Within r2SCAN, Ca₂LaMg [#123] is found to have a maximum on-site magnetic moment of 0.12 Bohr magnetons, a μ_0M_s of 0.04 T, a spin polarization ratio at the Fermi energy (absolute value) of 3 % and a ferromagnetic stabilization energy relative to the lowest competing magnetic order of 13 meV per magnetic atom.
GeLi₂Y [#225] was studied in r2SCAN, where its total magnetic moment per atom equals 0.0 μB per atom.
Within HSE06, CaWN2 [P63/mmc] is found to have a computed direct gap Eg^dir of 1.58 eV.
Rb2Pd3S4 [Fmmm] was studied in r²SCAN+rVV10, where its ρ equals 4.74 g/cm³, its energy relative to competing phases equals -48 meV/atom and its atomisation energy per atom equals 3.89 eV atom⁻¹.
Within PBEsol+DMFT at 600 K, MgMnTe₃V [#38] (double counting: following, kelvin: 600) is found to have a magnetic-ion contribution to the states at the poorer edge of the DMFT gap (0 if there is no gap or a wide band sets it) of 0.0 %.
InKSe₂ [#140] was studied in r²SCAN+rVV10, where its cell volume per atom equals 28 Å^3/atom. When InKSe2 (C2/c) is measured, the volume is 31.17 Å³/atom (diffraction).
Ni₇O₈ [#212] was studied in r²SCAN+U, where its formation energy from the elements equals -1.1 eV atom⁻¹.
CaZrGeO5 [C2/c] was studied in PBE, where its computed VBM–CBM gap equals 3.7 eV.
Bi2O2S [Pnnm] was studied in DD-r²SCANH with spin-orbit coupling, where its computed VBM–CBM gap equals 1.4 eV.
Within rev-vdW-DF2, pyrite-type MgTe₂ is found to have a ρ of 5.27 g/cm³ and an energy relative to competing phases of -15 meV/atom.
Within r2SCAN, Cs₂F₆Pb [#164] is found to have a ρ of 5.45 g/cm³ and an atomisation energy per atom of 3.71 eV atom⁻¹.
Within r2SCAN, AcNiSn2 [Cmcm] is found to have a formation energy from the elements of -0.7 eV atom⁻¹.